Calculated properties

[HISS] ICl₃ in P1̄, #2, at 6 GPa: calculated energy band gap = 3.01 eV
[r2SCAN] rhombohedral BaTiO₃ in R3m, #160 (remark: without LO-TO splitting): maximum zone-center phonon frequency (no LO-TO splitting) = 543 1/cm; vs observed: highest zone-centre phonon = 522 cm⁻¹ (single crystal, Raman scattering)
[HSE06] IrPtAl₂ in Cmme, #67: isotropic aggregate V_S = 2.632 km s⁻¹, elastic-constant Debye temperature T_D = 362.7 K
[r²SCANh] MnPdO₄ in P1̄, #2: highest spin magnetic moment among all atomic sites = 2.940 μ_B
[TM] SrMg₂P₂ in I4/mmm, #139: E_form = -0.88 eV/atom
[HSE06] CdZnSn in P6₃mc, #186: density of electronic states g(E) within roughly 0.2 eV on either side of the Fermi level = 0.358 states/eV per atom
[OFR2] GeV₃C₃Sn in Amm2, #38 (remark: doubtful: it includes the strain energy of another functional's geometry): E_form = 0.34 eV/atom
[SOGGA] Al₂TeSe₄ in I4/m, #87, [110] axis strained uniaxially by -1%: lowest Γ-point phonon frequency excluding acoustic modes (imaginary reported as negative) = 93.38 1/cm, mean electronic dielectric constant ε_∞ = 10.40, n_∞ (orientational average) = 3.225
[HSE06] CdSn in Pm-3m: calculated energy band gap = 0.00 eV
[PET-OMat-S (machine-learned potential)] ZrTa3Nb4 in P4/mmm: lowest Γ-point phonon frequency excluding acoustic modes (imaginary reported as negative) = 79.15 1/cm
[PET-MAD-S 1.6 (machine-learned potential)] YAlO₃ in Imma, #74: mean atomic volume = 10.1 Å³/atom; vs observed: YAlO3 (P63/mmc): volume = 12.34 Å³/atom (diffraction)
[PET-MAD-S 1.6+D3(BJ) (machine-learned potential)] GeC₂N₄ in Pn3̄m, #224: lowest Γ-point phonon frequency excluding acoustic modes (imaginary reported as negative) = -192.2 1/cm
[HSE03] Nb2TaTiSi2 in Immm: density of electronic states g(E) within roughly 0.4 eV on either side of the Fermi level = 0.437 states/eV per atom
[PBEsol] MoZr₂C₃ in P3m1, #156: calculated energy band gap = 0.00 eV
[WC] CuScS₂ in I4̄2d, #122: calculated energy band gap = 1.13 eV; vs observed: CuScS2 (P3m1): band gap = 2.05 eV (powder, diffuse reflection spectroscopy)
[PBEsol] CaAgZnSi2 in I-4m2, +3% biaxial strain in the (001) plane: lowest Γ-point phonon frequency excluding acoustic modes (imaginary reported as negative) = 68.85 1/cm
[r2SCAN] BaCaCd₂Ag₂ in P3̄m1, #164: mean atomic volume = 28.1 Å³/atom
[PBEsol] Pb3Hg2Se5 in R3m (remark: doubtful): mean electronic dielectric constant ε_∞ = 10.48, n_∞ (orientational average) = 3.237
[HSE12] Au₇Sn in Fm3̄m, #225: calculated energy band gap = 0.00 eV
[r2SCAN] Sc₂MgO₄ in R3m, #160: E_form = -3.49 eV/atom
[DD-RSH-CAM] Be₂Mg₂SeTe₃ in R3m, #160: calculated lowest direct band-gap energy E_dir = 3.499 eV
[PBEsol] Ta₃Co₃Rh₂ in Amm2, #38: mean atomic volume = 13.7 Å³/atom
[rSCAN] PdPtH₆ in R3̄, #148 (remark: doubtful: it includes the strain energy of another functional's geometry): E_form = 0.06 eV/atom
[HSE06] MgLa₂ZrO₆ in R3̄, #148: E_form = -3.41 eV/atom